Calculated properties

compound	space group	case	method	result	experiment
Be3N2	P63/mmc	-1.5% biaxial strain in the (0001) plane	rMS-RPBEl	V/N 6.8 Å³ per atom	unstrained Be3N2 (Ia-3): volume 6.75 Å³/atom (diffraction)
Rh8Ge	I4/mmm	-	PET-OMat-S (machine-learned potential)	second-order elastic constant C44 119.3 GPa; Poisson's ratio νH in the Hill approximation 0.323; polycrystalline longitudinal elastic wave velocity vl 5.475 km s⁻¹; polycrystalline shear wave velocity 2.799 km s⁻¹; θD from the mean sound velocity 386.1 K	-